Calculated properties

At the r2SCAN+rVV10 level, nickel(II) pyrovanadate [C2/m] shows a largest atom-resolved magnetic moment of 1.62 μ_B, a magnetisation μ0M of 0.00 T and an energy by which FM order is favored over the best competing order of -4 meV per magnetic atom.
According to r2SCAN+U, cupric tungstate [Cmmm] has a largest atom-resolved magnetic moment of 0.66 μ_B, a magnetisation μ0M of 0.00 T and an energy by which FM order is favored over the best competing order of -28 meV per magnetic atom. Measurements on CuWO4 (P-1) find an ordered moment of 0.67 μB (for Cu).
According to DFT (r2SCAN), Fe2ReIn [Cmcm] (remark: the magnetic order is undecided) has a largest atom-resolved magnetic moment of 2.89 μ_B, a magnetisation μ0M of 1.01 T, an absolute spin polarisation at the Fermi level of 32 % and an energy by which FM order is favored over the best competing order of 0.0 meV per magnetic atom.
At the BEEF-vdW level, BeNiCoSi [F-43m] (remark: the magnetic order is undecided) shows a largest atom-resolved magnetic moment of 0.60 μ_B, a magnetisation μ0M of 0.24 T, an absolute spin polarisation at the Fermi level of 20 % and an energy by which FM order is favored over the best competing order of 14 meV per magnetic atom.
At the DFT (r2SCAN) level, Mn4Zr3HfSi4 [Pm] shows a largest atom-resolved magnetic moment of 3.21 μ_B, a magnetisation μ0M of 0.00 T, an absolute spin polarisation at the Fermi level of 3 % and an energy by which FM order is favored over the best competing order of -69 meV per magnetic atom.
According to r2SCAN+U, CoMgO2 [P4/m] has a largest atom-resolved magnetic moment of 2.60 μ_B, a magnetisation μ0M of 0.00 T and an energy by which FM order is favored over the best competing order of -57 meV per magnetic atom.
According to DFT (r2SCAN), SrCa2Ni3Ir3 [C2/m] has a largest atom-resolved magnetic moment of 0.30 μ_B, a magnetisation μ0M of 0.00 T, an absolute spin polarisation at the Fermi level of 0.00 % and an energy by which FM order is favored over the best competing order of -4 meV per magnetic atom.
At the r2SCAN+rVV10 level, FeTaSb7(BF4)7F36 [Pm] (remark: the magnetic order is undecided) shows a largest atom-resolved magnetic moment of 3.75 μ_B, a magnetisation μ0M of 0.06 T and an energy by which FM order is favored over the best competing order of -1 meV per magnetic atom.
According to DFT (r2SCAN), ReB2-type manganese diboride has a largest atom-resolved magnetic moment of 0.60 μ_B, a magnetisation μ0M of 0.00 T, an absolute spin polarisation at the Fermi level of 0.00 % and an energy by which FM order is favored over the best competing order of -11 meV per magnetic atom. Measurements on MnB2 (AlB2 type, P6/mmm) find a saturation moment per atom of 0.0833 μB (bulk magnetic measurements). Measurements on MnB2 (P6/mmm) find an ordered moment of 2.6 μB (powder, for Mn, neutron diffraction).
According to DFT (r2SCAN), Pt2IrNi2 [I4mm] has a largest atom-resolved magnetic moment of 0.97 μ_B, a magnetisation μ0M of 0.00 T, an absolute spin polarisation at the Fermi level of 0.00 % and an energy by which FM order is favored over the best competing order of -18 meV per magnetic atom.
At the DFT (r2SCAN) level, Mn2FeCo3Si2 [R3m] shows a largest atom-resolved magnetic moment of 3.09 μ_B, a magnetisation μ0M of 1.19 T, an absolute spin polarisation at the Fermi level of 100 % and an energy by which FM order is favored over the best competing order of -75 meV per magnetic atom.
According to DFT (r2SCAN), Pd7Mn [Fm-3m] has a largest atom-resolved magnetic moment of 4.27 μ_B, a magnetisation μ0M of 0.63 T, an absolute spin polarisation at the Fermi level of 56 % and an energy by which FM order is favored over the best competing order of 24 meV per magnetic atom.
At the DFT (r2SCAN) level, Cd11GdO7NS4 [P1] (remark: the magnetic order is undecided) shows a largest atom-resolved magnetic moment of 6.80 μ_B, a magnetisation μ0M of 0.18 T and an energy by which FM order is favored over the best competing order of 0.0 meV per magnetic atom.
According to r2SCANh, In7PdY8O24 [P-1] has a largest atom-resolved magnetic moment of 0.57 μ_B, a magnetisation μ0M of 0.00 T and an energy by which FM order is favored over the best competing order of -1 meV per magnetic atom.
At the DFT (r2SCAN) level, Mn3N [Cmcm] shows a largest atom-resolved magnetic moment of 3.21 μ_B, a magnetisation μ0M of 0.78 T and an absolute spin polarisation at the Fermi level of 13 %.
At the r2SCANh level, Ti15Sn4WO40 [P1] shows a largest atom-resolved magnetic moment of 0.50 μ_B and a magnetisation μ0M of 0.04 T.
At the r2SCAN+rVV10 level, MnZn2CaN16H32Cl8 [P2/m] (remark: the magnetic order is undecided) shows a largest atom-resolved magnetic moment of 4.28 μ_B, a magnetisation μ0M of 0.10 T and an energy by which FM order is favored over the best competing order of -1 meV per magnetic atom.
According to r2SCAN+rVV10, UCuCsTeS2 [Cmcm] (remark: the magnetic order is undecided) has a largest atom-resolved magnetic moment of 1.97 μ_B, a magnetisation μ0M of 0.13 T and an energy by which FM order is favored over the best competing order of 0.0 meV per magnetic atom.
According to DFT (r2SCAN), SnFe6Si [P4/mmm] has a largest atom-resolved magnetic moment of 2.77 μ_B, a magnetisation μ0M of 1.74 T, an absolute spin polarisation at the Fermi level of 44 % and an energy by which FM order is favored over the best competing order of 43 meV per magnetic atom.
According to DFT (r2SCAN), Pt4RhFe4B [P1] has a largest atom-resolved magnetic moment of 3.30 μ_B, a magnetisation μ0M of 1.19 T, an absolute spin polarisation at the Fermi level of 36 % and an energy by which FM order is favored over the best competing order of 35 meV per magnetic atom.
At the r2SCAN+U+rVV10 level, V2Al2Ni5Cs2O14 [P-1] shows a largest atom-resolved magnetic moment of 1.68 μ_B, a magnetisation μ0M of 0.00 T and an energy by which FM order is favored over the best competing order of -31.6 meV per magnetic atom.
At the r2SCAN+U level, FeLiSb2O7 [Pnna] shows a largest atom-resolved magnetic moment of 4.05 μ_B, a magnetisation μ0M of 0.00 T and an energy by which FM order is favored over the best competing order of -11 meV per magnetic atom.
At the DFT (r2SCAN) level, Tc2RhO6 [P42/mnm] shows a largest atom-resolved magnetic moment of 1.37 μ_B, a magnetisation μ0M of 0.00 T and an energy by which FM order is favored over the best competing order of -101 meV per magnetic atom.
At the DFT (r2SCAN) level, PdNiY3 [R-3] shows a largest atom-resolved magnetic moment of 0.04 μ_B, a magnetisation μ0M of 0.02 T and an absolute spin polarisation at the Fermi level of 1 %.
According to r2SCAN+rVV10, FeRb8Sb7S16 [C2] (remark: the magnetic order is undecided) has a largest atom-resolved magnetic moment of 3.61 μ_B, a magnetisation μ0M of 0.06 T and an energy by which FM order is favored over the best competing order of 0.0 meV per magnetic atom.
At the DFT (r2SCAN) level, Ga2Ni12CoSb [I4/mmm] shows a largest atom-resolved magnetic moment of 2.26 μ_B, a magnetisation μ0M of 0.43 T, an absolute spin polarisation at the Fermi level of 63 % and an energy by which FM order is favored over the best competing order of 112 meV per magnetic atom.
According to DFT (r2SCAN), Co3Ni4Ga5 [P-3m1] (remark: the magnetic order is undecided) has a largest atom-resolved magnetic moment of 2.15 μ_B, a magnetisation μ0M of 0.44 T, an absolute spin polarisation at the Fermi level of 28 % and an energy by which FM order is favored over the best competing order of 2 meV per magnetic atom.
According to DFT (r2SCAN), Cr4BaS7 [P21/c] has a largest atom-resolved magnetic moment of 2.69 μ_B, a magnetisation μ0M of 0.00 T and an energy by which FM order is favored over the best competing order of -46 meV per magnetic atom.
According to r2SCAN+rVV10, VHfS4 [P2/m] has a largest atom-resolved magnetic moment of 1.15 μ_B, a magnetisation μ0M of 0.10 T, an absolute spin polarisation at the Fermi level of 96 % and an energy by which FM order is favored over the best competing order of 4 meV per magnetic atom.
According to r2SCAN+U, VMnO4 [C2/c] has a largest atom-resolved magnetic moment of 3.33 μ_B, a magnetisation μ0M of 0.00 T and an energy by which FM order is favored over the best competing order of -2 meV per magnetic atom.
At the DFT (r2SCAN) level, CoMnGe2 [P21] shows a largest atom-resolved magnetic moment of 2.74 μ_B, a magnetisation μ0M of 0.00 T, an absolute spin polarisation at the Fermi level of 0.00 % and an energy by which FM order is favored over the best competing order of -17 meV per magnetic atom.
According to DFT (r2SCAN), W3Ti2N6 [P63/mcm] has a largest atom-resolved magnetic moment of 0.62 μ_B, a magnetisation μ0M of 0.20 T, an absolute spin polarisation at the Fermi level of 99 % and an energy by which FM order is favored over the best competing order of 13 meV per magnetic atom.